First-principles data

We ran r²SCAN on rhombohedral BaSrHf2O6 (space group R3m) (remark: doubtful) and found that its volume per atom is 14.3 A^3/atom.
When GeSi2N4 (space group R3m) (at 7.5 GPa) is calculated with DFT-LDA, the volume per atom is 8.5 A^3/atom.
When trigonal TaWCrN3 (space group P3m1) is calculated with HSE, the calculated electronic band gap is 0.00 eV.
When Ni4GeSi3 (space group P21) (at 4 GPa) is calculated with r²SCAN, the volume per atom is 12.0 A^3/atom.
When hexagonal Tl3I2Br (space group P-6m2) is calculated with GGA-PBE, the ΔHf is -0.81 eV/atom.
We ran PBE+U on monoclinic AgPtMnF6 (space group Cc) and found that its ΔHf is -1.89 eV/atom.
We ran PET-OMat-S+D3(BJ) (machine-learned potential) on κ-aluminium oxide (-1% biaxial strain in the (001) plane) and found that its strain energy is 2.430 meV per atom and its average of the two in-plane principal stresses (tension taken as positive) is -4.369 GPa.
We ran GGA-PBE on trigonal ordered In0.5Ga0.5P (space group P3m1) and found that its volume per atom is 23.6 A^3/atom.
When monoclinic CuCo2AlO4 (space group C2/m) (at 3 GPa) is calculated with DFT-LDA, the volume per atom is 9.5 A^3/atom.
When Zr3Si3N8 (space group C2) is calculated with PET-OMAD-S+D3(BJ) (machine-learned potential), the lowest Γ-point phonon frequency excluding acoustic modes (imaginary reported as negative) is 114.8 cm-1.
When trigonal Hf2TiS6 (space group P-3m1) is calculated with HSE, the calculated electronic band gap is 1.22 eV.
We ran DFT-LDA on tetragonal BaSrW2O8 (space group I-4) and found that its lowest Γ-point phonon frequency excluding acoustic modes (imaginary reported as negative) is 57.68 cm-1.
We ran GGA-PBE on monoclinic In3GaSbAs3 (space group Pm) (-2.25% biaxial strain in the (001) plane) and found that its volume per atom is 28.9 A^3/atom.
We ran r²SCAN on monoclinic CaLaCo3O7 (space group P21) and found that its calculated gap between occupied and unoccupied bands at the sampled k-points (may overestimate the band gap, reported as 0 below 0.1 eV) is 0.43 eV.
When In2S3 (space group R-3c) is calculated with DFT-LDA, the volume per atom is 21.5 A^3/atom. In the lab, it shows a volume of 21.83 Å³/atom (diffraction).
We ran rVV10 on orthorhombic ScNbGe2F6 (space group Amm2) and found that its volume per atom is 15.1 A^3/atom.
We ran HSE06@PBE on rhombohedral Cs2Al2SO3 (space group R-3m) (-0.75% biaxial strain in the (0001) plane) and found that its calculated electronic band gap is 4.81 eV.
We ran PBE+D3(BJ) on monoclinic dilithium cuprate (space group C2/c) and found that its total magnetic moment per atom is 0.20 μB/atom. In the lab, Li2CuO2 (Immm) shows a saturation moment per atom of 0.198 μB (single crystal, in a saturating field, 1.45 K, pulsed-field magnetization to 60 T).
We ran GGA-PBE on cubic Na3NbSe4 (space group I-43m) and found that its ΔHf is -0.97 eV/atom.
When monoclinic Li7VAs4 (space group C2/c) (+1.2% shear strain between [100] and [010]) is calculated with GGA-PBE, the calculated electronic band gap is 0.92 eV.
We ran DFT-LDA on tetragonal Nb2CN (space group P4/mmm) (+1% biaxial strain in the (001) plane) and found that its mean density of states in a window of roughly ±0.2 eV centred on EF is 0.450 states/eV per atom and its mean carrier speed at the Fermi energy is 7.827 10⁵ m/s.
When rhombohedral Mg2InGa3O8 (space group R-3m) (-0.8% biaxial strain in the (0001) plane) is calculated with GGA-PBEsol (remark: doubtful), the harmonic mean of the directional hole effective masses is 1.486 m_0.
We ran r²SCAN on orthorhombic SrLuNi2O5 (space group Pmma) and found that its total magnetic moment per atom is 0.33 μB/atom.
When rhombohedral Co3NiSi4 (space group R3) (at 4 GPa) is calculated with GGA-PBE, the mean density of states in a window of roughly ±0.2 eV centred on EF is 0.395 states/eV per atom.
When TiNbO4 (space group I-4m2) (+0.8% uniaxial strain along [110]) is calculated with r²SCAN, the volume per atom is 12.4 A^3/atom.
When monoclinic ordered Hf0.75Zr0.25N (space group C2/m) (-3% biaxial strain in the (010) plane) is calculated with MACE-MPA-0 (machine-learned potential), the strain energy is 33.80 meV per atom and the average of the two in-plane principal stresses (tension taken as positive) is -16.20 GPa.
We ran DFT-LDA on hexagonal CoCu (space group P-6m2) (+2% uniaxial strain along [11-20]) and found that its volume per atom is 10.7 A^3/atom.
When orthorhombic Ca2Cu3O5 (space group Immm) is calculated with CHGNet 0.3.0 (machine-learned potential), the volume per atom is 11.6 A^3/atom.
We ran optB88-vdW on orthorhombic Sn2TiTaO6 (space group Pmm2) and found that its mean density of states in a window of roughly ±0.2 eV centred on EF is 0.398 states/eV per atom.
We ran PBE+U on Bi2FeAlO6 (space group P4/mmm) (at 6 GPa) and found that its calculated electronic band gap is 0.00 eV.
We ran r²SCAN on cubic CsRbO (space group F-43m) (-0.5% biaxial strain in the (001) plane) and found that its electron band mass is 0.36 m_0.
We ran GGA-PBE on monoclinic Sr3Ni2As4 (space group C2/c) and found that its total magnetic moment per atom is 0.00 μB/atom.